Computed values

[GGA-PBE] rorisite (CaFCl) (space group P4/nmm), +1.2% biaxial strain in the (100) plane: lattice parameter c = 7.042 angstrom, calculated density = 2.913 g/cc, ⟨d_NN⟩ = 2.566 angstrom, shortest F–neighbor distance in the first coordination shell = 2.355 angstrom, largest F–ligand distance in the first coordination shell = 2.393 angstrom, out-of-plane strain ε_⊥ for the (100) orientation = -0.837 %; vs lab value: unstrained CaFCl (P4/nmm): a = 3.894, c = 6.818 Å
[GGA-PBEsol] GaNi3Li2 (space group R-3m), +1% biaxial strain in the (10-10) plane: lattice parameter c = 11.77 angstrom, calculated density = 5.613 g/cc, ⟨d_NN⟩ = 2.497 angstrom, shortest Ga–neighbor distance in the first coordination shell = 2.391 angstrom, largest Ga–ligand distance in the first coordination shell = 2.396 angstrom, out-of-plane strain ε_⊥ for the (10-10) orientation = -0.698 %
[GGA-PBEsol] ordered Mg0.5Zn0.5O (space group P4/mmm), -1.5% uniaxial strain along [100]: lattice parameter c = 4.262 angstrom, calculated density = 5.323 g/cc, ⟨d_NN⟩ = 2.111 angstrom, shortest Mg–neighbor distance in the first coordination shell = 2.111 angstrom, largest Mg–ligand distance in the first coordination shell = 2.131 angstrom, strain averaged over the two transverse directions = 0.386 %
[GGA-PBEsol] TiHfPbSrO6 (space group I-4), +2% biaxial strain in the (100) plane: lattice parameter c = 8.223 angstrom, calculated density = 7.849 g/cc, ⟨d_NN⟩ = 2.078 angstrom, shortest O–neighbor distance in the first coordination shell = 1.915 angstrom, largest O–ligand distance in the first coordination shell = 2.188 angstrom, out-of-plane strain ε_⊥ for the (100) orientation = -1.386 %
[GGA-PBE] Li4PbSe2I2 (space group P4/mmm), +2.4% uniaxial strain along [100]: lattice parameter c = 11.41 angstrom, calculated density = 4.178 g/cc, ⟨d_NN⟩ = 2.706 angstrom, shortest I–neighbor distance in the first coordination shell = 3.059 angstrom, largest I–ligand distance in the first coordination shell = 3.357 angstrom, strain averaged over the two transverse directions = -0.736 %
[r2SCAN meta-GGA] Pb3Ge7C2 (space group Cm) (remark: doubtful): lattice parameter c = 10.02 angstrom, β (conventional cell) = 108.7 deg, average distance from the Pb site to its 4 nearest neighbors = 2.844 angstrom
[GGA-PBEsol] SmAsO4 (space group I41/a), -3.6% uniaxial strain along [100]: lattice parameter c = 11.43 angstrom, calculated density = 6.610 g/cc, ⟨d_NN⟩ = 1.827 angstrom, shortest O–neighbor distance in the first coordination shell = 1.715 angstrom, largest O–ligand distance in the first coordination shell = 1.721 angstrom, strain averaged over the two transverse directions = 1.413 %
[GGA-PBEsol] NaLiNb2O6 (space group R3), +2% biaxial strain in the (11-20) plane: lattice parameter c = 14.09 angstrom, calculated density = 4.424 g/cc, ⟨d_NN⟩ = 1.952 angstrom, shortest Nb–neighbor distance in the first coordination shell = 1.871 angstrom, largest Nb–ligand distance in the first coordination shell = 2.193 angstrom, out-of-plane strain ε_⊥ for the (11-20) orientation = -1.101 %
[GGA-PBEsol] AgCsO (space group I4/mmm), +1.5% uniaxial strain along [100]: lattice parameter c = 6.130 angstrom, calculated density = 5.373 g/cc, ⟨d_NN⟩ = 2.345 angstrom, shortest Cs–neighbor distance in the first coordination shell = 2.953 angstrom, largest Cs–ligand distance in the first coordination shell = 3.075 angstrom, strain averaged over the two transverse directions = -0.441 %; vs lab value: unstrained AgCsO (I4/mmm): a = 10.243, c = 6.168 Å; unstrained AgCsO (KAgO type, I-4): density 5.1 g/cm³ (directly measured density)
[GGA-PBEsol] LaSc2S4I (space group P4/mmm), -2% uniaxial strain along [100]: lattice parameter c = 10.49 angstrom, calculated density = 3.388 g/cc, ⟨d_NN⟩ = 2.575 angstrom, shortest Sc–neighbor distance in the first coordination shell = 2.464 angstrom, largest Sc–ligand distance in the first coordination shell = 2.797 angstrom, strain averaged over the two transverse directions = 0.789 %
[GGA-PBEsol] Zr4CN3 (space group R-3m), +0.75% biaxial strain in the (10-10) plane: lattice parameter c = 31.96 angstrom, calculated density = 7.155 g/cc, ⟨d_NN⟩ = 2.284 angstrom, shortest C–neighbor distance in the first coordination shell = 2.290 angstrom, largest C–ligand distance in the first coordination shell = 2.299 angstrom, out-of-plane strain ε_⊥ for the (10-10) orientation = -0.495 %
[GGA-PBEsol] TiLaRbO4 (space group I4mm), -2.4% biaxial strain in the (100) plane: lattice parameter c = 16.36 angstrom, calculated density = 5.101 g/cc, ⟨d_NN⟩ = 2.163 angstrom, shortest Ti–neighbor distance in the first coordination shell = 1.731 angstrom, largest Ti–ligand distance in the first coordination shell = 1.943 angstrom, out-of-plane strain ε_⊥ for the (100) orientation = 1.265 %
[r2SCAN meta-GGA] RuTiSr2O6 (space group P4/mmm), -2.4% biaxial strain in the (100) plane: lattice parameter c = 7.679 angstrom, calculated density = 5.970 g/cc, ⟨d_NN⟩ = 2.078 angstrom, shortest Ru–neighbor distance in the first coordination shell = 1.914 angstrom, largest Ru–ligand distance in the first coordination shell = 1.988 angstrom, out-of-plane strain ε_⊥ for the (100) orientation = 1.369 %
[GGA-PBEsol] Hf2SrBaO6 (space group P4/mmm), -1% biaxial strain in the (100) plane: lattice parameter c = 8.167 angstrom, calculated density = 8.144 g/cc, ⟨d_NN⟩ = 2.210 angstrom, shortest Ba–neighbor distance in the first coordination shell = 2.909 angstrom, largest Ba–ligand distance in the first coordination shell = 2.945 angstrom, out-of-plane strain ε_⊥ for the (100) orientation = 0.468 %
[GGA-PBE] stannite Cu2MnSnS4 (space group I-42m), -0.75% biaxial strain in the (100) plane: lattice parameter c = 10.81 angstrom, calculated density = 4.327 g/cc, ⟨d_NN⟩ = 2.344 angstrom, shortest Cu–neighbor distance in the first coordination shell = 2.315 angstrom, largest Cu–ligand distance in the first coordination shell = 2.319 angstrom, out-of-plane strain ε_⊥ for the (100) orientation = 0.997 %; vs lab value: unstrained Cu2MnSnS4 (I-42m): a = 5.518, c = 10.807 Å (polycrystal); unstrained Cu2MnSnS4 (tetragonal, I-42m): density 4.343 g/cm³ (X-ray density)
[r2SCAN meta-GGA] Ti2HfSr3O9 (space group P4/mmm), -1% biaxial strain in the (100) plane: lattice parameter c = 11.77 angstrom, calculated density = 6.049 g/cc, ⟨d_NN⟩ = 2.114 angstrom, shortest Hf–neighbor distance in the first coordination shell = 1.977 angstrom, largest Hf–ligand distance in the first coordination shell = 2.060 angstrom, out-of-plane strain ε_⊥ for the (100) orientation = 0.548 %
[GGA-PBE] MoHfN2 (space group P-3m1), -1% biaxial strain in the (10-10) plane: lattice parameter c = 5.737 angstrom, calculated density = 11.56 g/cc, ⟨d_NN⟩ = 2.220 angstrom, shortest N–neighbor distance in the first coordination shell = 2.210 angstrom, largest N–ligand distance in the first coordination shell = 2.252 angstrom, out-of-plane strain ε_⊥ for the (10-10) orientation = 0.733 %
[GGA-PBEsol] Y2MgGe2 (space group P4/mbm), +1.5% biaxial strain in the (100) plane: lattice parameter c = 4.252 angstrom, calculated density = 5.208 g/cc, ⟨d_NN⟩ = 2.750 angstrom, shortest Mg–neighbor distance in the first coordination shell = 2.826 angstrom, largest Mg–ligand distance in the first coordination shell = 2.895 angstrom, out-of-plane strain ε_⊥ for the (100) orientation = -1.023 %
[r2SCAN+D3(BJ)] HfWSe2Te2 (space group P-6m2), +1% uniaxial strain along [11-20]: lattice parameter c = 13.69 angstrom, calculated density = 8.614 g/cc, ⟨d_NN⟩ = 2.704 angstrom, shortest Se–neighbor distance in the first coordination shell = 2.583 angstrom, largest Se–ligand distance in the first coordination shell = 2.596 angstrom, strain averaged over the two transverse directions = -0.283 %
[GGA-PBEsol] Ni2BaP2O8 (space group R-3), +1.5% biaxial strain in the (10-10) plane: lattice parameter c = 23.59 angstrom, calculated density = 4.742 g/cc, ⟨d_NN⟩ = 1.724 angstrom, shortest O–neighbor distance in the first coordination shell = 1.528 angstrom, largest O–ligand distance in the first coordination shell = 1.569 angstrom, out-of-plane strain ε_⊥ for the (10-10) orientation = -0.892 %; vs lab value: unstrained Ni2BaP2O8 (R-3): a = 4.81, c = 23.22 Å (4.2 K)
[GGA-PBEsol] ferroelectric NbLiO3, -1.5% biaxial strain in the (10-10) plane: lattice parameter c = 13.61 angstrom, calculated density = 4.767 g/cc, ⟨d_NN⟩ = 1.906 angstrom, shortest Li–neighbor distance in the first coordination shell = 2.007 angstrom, largest Li–ligand distance in the first coordination shell = 2.250 angstrom, out-of-plane strain ε_⊥ for the (10-10) orientation = 1.049 %; vs lab value: unstrained NbLiO3 (R3c): density 4.63 g/cm³ (single crystal); unstrained NbLiO3 (hexagonal, R3c): a = 5.15, c = 13.86 Å (single crystal)
[GGA-PBEsol] CeZn5 (space group P6/mmm), +2.4% biaxial strain in the (11-20) plane: lattice parameter c = 4.280 angstrom, calculated density = 7.532 g/cc, ⟨d_NN⟩ = 2.677 angstrom, shortest Ce–neighbor distance in the first coordination shell = 3.030 angstrom, largest Ce–ligand distance in the first coordination shell = 3.418 angstrom, out-of-plane strain ε_⊥ for the (11-20) orientation = -2.042 %; vs lab value: unstrained CeZn5 (hexagonal, P6/mmm): a = 5.42, c = 4.17 Å
[r2SCAN meta-GGA] ZrTiCN (space group P4/mmm), +1.5% uniaxial strain along [100]: lattice parameter c = 4.425 angstrom, calculated density = 5.963 g/cc, ⟨d_NN⟩ = 2.212 angstrom, shortest N–neighbor distance in the first coordination shell = 2.212 angstrom, largest N–ligand distance in the first coordination shell = 2.280 angstrom, strain averaged over the two transverse directions = -0.300 %
[GGA-PBEsol] Co6TaTi (space group P4/mmm), -2% uniaxial strain along [100]: lattice parameter c = 7.149 angstrom, calculated density = 10.82 g/cc, ⟨d_NN⟩ = 2.481 angstrom, shortest Co–neighbor distance in the first coordination shell = 2.474 angstrom, largest Co–ligand distance in the first coordination shell = 2.554 angstrom, strain averaged over the two transverse directions = 0.715 %